We ran EAM (force field) on hcp Mg (space group P6<sub>3</sub>/mmc) (-2.4% strain applied along the [11-20] axis) and found that its cell volume per atom is 22.4 Å3/atom. Experimentally, unstrained Mg (P63/mmc) has a volume of 23.79 Å³/atom (diffraction). When Ga<sub>3</sub>AuPt<sub>2</sub>Mg<sub>3</sub> (space group P-62m) is calculated with r2SCAN+SOC, the cell volume per atom is 17.3 Å3/atom.